Computed values

Si₂N₂O (disilicon dinitride oxide) in Imm2; GGA-PBE; theoretical bandgap: 4.69 eV
Si₂CGe in P3m1, B at the C position, site fraction 1/9; GGA-PBEsol (remark: doubtful); substitutional energy: -1.47 eV
Mg₂ZnO₃ in P2₁/m, neutral O vacancy defect (next to 3 Mg and 3 Zn), 24 atoms per supercell, pure elements as reference; optB88-vdW (remark: doubtful: it includes the strain energy of another functional's geometry); E_f: 5.63 eV
CdHgS₂ in P3m1, (112̄0) surface, 6.3 Å thick film; SevenNet-l3i5 (machine-learned potential); surface energy: 0.24 J m-2
Mg₂Zn₂SeTe₃ in Pmm2; HSE06@PBE; theoretical bandgap: 2.01 eV
KNa₂AsO₄ in I4̄2m; SCAN; theoretical widest band gap in the vicinity of the Fermi level: 4.273 eV; theoretical energy gap between occupied and unoccupied states: 4.273 eV
orthorhombic TiNiSi, (1 0 0) surface, 6.1 Å thick film; GGA-PBE; density of electronic states g(E) within roughly 0.2 eV on either side of the Fermi level: 0.765 states/eV per atom
W3Se5S, sheet; GGA-PBE (remark: doubtful); ionization potential (IP): 4.98 eV
n = 2 Ruddlesden–Popper Sr₃Ti₂O₇, Ta at the Ti position, site fraction 1/4; vdW-DF-C09 (remark: doubtful); cell spin magnetic moment: 0.069 μ_B; maximum spin magnetic moment on a single atom: 0.112 μ_B
2H-tungsten(IV) sulfide in P6₃/mmc, nanosheet, 2-layer; r2SCAN+D3(BJ); EA: 3.92 eV; vs expt.: WS2 (R3m): electron affinity 3.62 eV (film, 1 layer, inverse photoemission with UPS)
M'-yttrium orthotantalate; GGA-PBEsol; volume: 12.1 Å3/atom; vs expt.: volume 12.25 Å³/atom (diffraction)
Ge3SiO8 in C2, neutral O interstitial, 24-atom cell; HSE06@PBE; theoretical widest band gap in the vicinity of the Fermi level: 4.983 eV; theoretical energy gap between occupied and unoccupied states: 4.983 eV
NaLaHf₂O₆ in I4̄2m; GGA-PBEsol; theoretical bandgap: 4.02 eV
BiSbSeTe2, neutral Sb-on-Bi antisite in a sheet, 35-atom cell; SCAN; ionization potential (IP): 5.35 eV
MgScGe₂ in Amm2, (0 1 0) surface, 8.1 Å thick film; GGA-PBE; density of electronic states g(E) within roughly 0.2 eV on either side of the Fermi level: 0.551 states/eV per atom
Li6VBr4Cl4 in I4/mmm; PET-OMat-S (machine-learned potential); Debye temperature from elastic wave velocities: 274.6 K
SrPbZrTiO₆ in Pm; GGA-PBE (remark: doubtful); length of lattice vector a: 4.259 angstrom
In₆Al in C2/m, (1 0 0) surface, 5.8 Å thick film; LDA; density of electronic states g(E) within roughly 0.2 eV on either side of the Fermi level: 0.524 states/eV per atom
rutile GeO2 in P42/mnm, Fe substituting for Ge, 12.5% Fe; GGA-PBEsol; cell spin magnetic moment: 2 μ_B; maximum spin magnetic moment on a single atom: 1.482 μ_B
NiCuAl₂ in Imm2; LDA (remark: doubtful: it includes the strain energy of another functional's geometry); enthalpy of formation: -0.32 eV/atom
Hg₃ZnSe₂Te₂ in Pm; Stillinger-Weber (force field); B0: 49 GPa
TaMo₃N₄, slab model of the (101̄0) surface, ≈7 Å thick, N → P substitution at the outermost N sites; GGA-PBEsol; ⟨dNN⟩: 2.169 angstrom; out-of-plane distance between the outermost atoms: 7.925 angstrom; nearest-neighbor distance between a substituted site and the rest of the film: 2.463 angstrom
SiO₂ (silicon(IV) oxide) in P2₁, (1 0 0) surface, 4.4 Å thick film; PBE0@PBE; theoretical lowest direct bandgap: 7.996 eV; vs expt.: bulk SiO2 (P42/mnm): optical gap 8.75 eV (single crystal, 290 K, optical absorption threshold)
ZrSiO4 in C2; r²SCAN (remark: doubtful: it includes the strain energy of another functional's geometry); enthalpy of formation: -3.24 eV/atom; vs expt.: ZrSiO4 (zircon, I41/amd): formation enthalpy -3.4959 eV/atom (298 K)
Ga₂AlN₂P in Cm, As at the P position (site 1 of 2), site fraction 1/6; LDA (remark: doubtful: it includes the strain energy of another functional's geometry); substitutional energy: 0.79 eV
InGaSb₂ in Cm; GGA-PBEsol; density of electronic states g(E) within roughly 0.4 eV on either side of the Fermi level: 0.387 states/eV per atom
KTlCl₂ in P3̄m1; LDA (remark: doubtful: it includes the strain energy of another functional's geometry); enthalpy of formation: -1.60 eV/atom
hexagonal tungsten silicide in P6₂22, neutral W vacancy defect, 27-atom host supercell, W-rich regime; GGA-PBEsol (remark: doubtful: it includes the strain energy of another functional's geometry); E_f: 2.29 eV
Cd2Hg3Se2Te3 in Cm, (010) surface, 4.6 Å film; GGA-PBE; ionization potential (IP): 5.33 eV
NiCuAl in P3m1, neutral Cu-on-Ni antisite defect, 27 atoms per supercell, pure elements as reference; PET-OMat-S (machine-learned potential); E_f: 0.25 eV
Eu₃Zn₆As₄P₂ in C2/m; GGA-PBEsol; average bond length from P to its 4 closest atoms: 2.439 angstrom; average bond length from As to its 4 closest atoms: 2.522 angstrom
B2 CoFe in Pm-3m, (110) surface, 8.0 Å film; GGA-PBE; magnetization M: 2.28 μ_B/atom